Calculations on C4 Mo1 Si1 Ti2 (C2/m) with PBEsol yield an electronic DOS in a window of about ±0.2 eV centered on the Fermi energy of 0.305 states/eV per atom, a VRH shear modulus G of 188.2 GPa, a Hill Young's modulus EH of 461.8 GPa, a Poisson's ratio (Voigt–Reuss–Hill average) of 0.227, a vL (polycrystal) of 9.587 km/s and an aggregate shear-wave velocity VS of 5.697 km/s.

Calculations on BaSrMg2In6 (C222) with r²SCAN+SOC yield an electronic DOS in a window of about ±0.2 eV centered on the Fermi energy of 0.274 states/eV per atom.

With r2SCAN, we obtain for As1 Mo1 P1 Ta1 (Imm2) ([100] axis strained uniaxially by +1.5%) a longest Ta–neighbour distance in the first coordination sphere of 2.621 Å and an average lateral strain of -0.429 %.

Experimentally, Nb (Im-3m) has a longitudinal speed of sound of 4.92 km/s (polycrystal, 293 K), a transverse speed of sound of 2.1 km/s (polycrystal, 293 K) and a Debye temperature of 276 K (calorimetric, limit T to 0 K). Experimentally, Nb (bcc, Im-3m) has a Poisson's ratio of 0.39. With PBEsol, we obtain for Nb (Fd3̄m) a Poisson's ratio (Voigt–Reuss–Hill average) of 0.375, a vL (polycrystal) of 5.426 km/s, an aggregate shear-wave velocity VS of 2.427 km/s and a Debye temperature from elastic constants of 309.8 K.

Calculations on Ba1 F12 Sn2 Sr1 (R3̄m) with r2SCAN (remark: doubtful: it includes the strain energy of another functional's geometry) yield a formation energy per atom of -3.3 eV atom⁻¹.

With PBEsol, we obtain for V2Cr3Ru (R-3m) a total magnetic moment per atom of 0.1 Bohr magnetons per atom.

With r2SCAN, we obtain for Ta2 Zn1 (Fmmm) ([010] axis strained uniaxially by +1%) a R(589 nm) of 51.49 %, an index of refraction n for 589 nm light of 2.923, an imaginary part of the refractive index at 589 nm of 2.952, an index of refraction n for 193 nm light of 1.530 and an imaginary part of the refractive index at 193 nm of 2.379.

With r2SCAN, we obtain for Hf1 N6 Y5 (C2/m) an a-axis lattice constant of 5.905 Å, a unit cell dimension b of 10.23 Å, a c of 5.901 Å, a ρ of 6.990 g/cm3, a mean nearest-neighbor separation of 2.344 Å and a conventional unit-cell parameter β of 109.5 °.

When unstrained La2CuO4 (Cmce) is measured, the volume is 13.58 Å³/atom (diffraction). With r2SCAN, we obtain for T′-La2CuO4 (I4/mmm) (+1.6% biaxial strain in the (100) plane) an average volume per atom of 15 Å³/atom.

With PBEsol, we obtain for Al5 As1 Ga1 P5 (P3m1) ((0001) plane strained biaxially by -3.6%, remaining dimensions unchanged) a CBM effective mass of 0.31 m₀.

Calculations on CrNi3 (Pmmn) with TM yield an electronic DOS in a window of about ±0.2 eV centered on the Fermi energy of 1.064 states/eV per atom, a spin polarization around the Fermi energy of 25.02 % and a maximum site-projected spin moment of 0.934 μB.

Calculations on MnCo (Cmmm) with PBEsol (remark: not the ground state; doubtful) yield a vL (polycrystal) of 6.367 km/s, an aggregate shear-wave velocity VS of 3.912 km/s and a Debye temperature from elastic constants of 588.4 K.

With PBEsol, we obtain for CrPd9Au2 (I4/mmm) (I4/mmm order with 56% unlike pairs) (remark: doubtful) a total magnetic moment per atom of 0.2 Bohr magnetons per atom.

Calculations on Ga12 V1 (Im3̄) with PBEsol yield an average volume per atom of 16 Å³/atom.

Experiment gives U3Si (I4/mcm) a formation enthalpy of -100 kJ/mol (fluorine bomb calorimetry). Calculations on tetragonal U₃Si with MS-PBEl yield a formation energy per atom of -0.2 eV atom⁻¹.

Calculations on CoPt6Sn (P4/mmm) with HSE06 yield a total magnetic moment per atom of 0.5 Bohr magnetons per atom.

Measurements on NbNi3 (Pmmn) find a volume of 12.44 Å³/atom (diffraction). Calculations on D0a NbNi₃ with SevenNet-l3i5 (machine-learned potential) yield an average volume per atom of 12 Å³/atom.

In experiments on unstrained TeO2 (Pbca), the volume is 15.36 Å³/atom (diffraction). Calculations on β-TeO₂ ((001) plane strained biaxially by -1.5%) with HSE06+D3 yield an average volume per atom of 15 Å³/atom.

With TASK, we obtain for Cu1 N2 P1 (I4̄2d) a reciprocal of the direction-averaged inverse hole effective mass of 2.264 m₀.

Calculations on Au3 Mn2 (I4/mmm) ((001) plane strained biaxially by +1%) with PBEsol yield an average volume per atom of 16 Å³/atom.

With LDA, we obtain for PdAu (R-3m) an average volume per atom of 15 Å³/atom.

Calculations on O5 Sn1 W1 (C2) ([010] axis strained uniaxially by +1%) with r2SCAN yield a theoretical energy band gap of 2.7 eV.

Calculations on CrRuIrGa (R3m) with r2SCAN yield a formation energy per atom of -0.4 eV atom⁻¹.

With BEEF-vdW, we obtain for Ba1 Mg1 O6 Ta1 Y1 (F4̄3m) a softest optical mode frequency at q = 0 (negative if unstable) of -271.8 cm-1.

Calculations on A15 V3Ir (Pm-3n) (+2.4% biaxial strain in the (110) plane, other dimensions held) with r2SCAN yield a strain energy Es of 26.71 meV/atom and a ⟨σ∥⟩ (tension positive) of 12.76 GPa.

In the lab, As1 S1 (α, realgar, P21/c) shows a formation enthalpy of -31.8 kJ/mol, or -0.165 eV/atom (298.15 K). With rev-vdW-DF2, we obtain for As1 S1 (Fm3̄m) a formation energy per atom of 0.1 eV atom⁻¹.

With r2SCAN, we obtain for Cd1 Cu4 Mg1 O6 (Pmm2) an average volume per atom of 11 Å³/atom.

With N12, we obtain for Cu1 In1 Ni1 Pd1 (Pmmm) an average volume per atom of 14 Å³/atom.

With r2SCAN, we obtain for Ga2 O1 Ti6 (Fm3̄m) a formation energy per atom of -1.0 eV atom⁻¹.

Calculations on In5 Pd1 (P4/mmm) with r²SCAN+rVV10 yield a theoretical energy band gap of 0.0 eV.

Calculations on Al2 Ga1 In1 P3 Sb1 (Pm) with PBE0 yield a theoretical energy band gap of 1.7 eV.

Calculations on As2 Ca2 Sr1 (P3̄m1) with LDA yield a formation energy per atom of -1.2 eV atom⁻¹.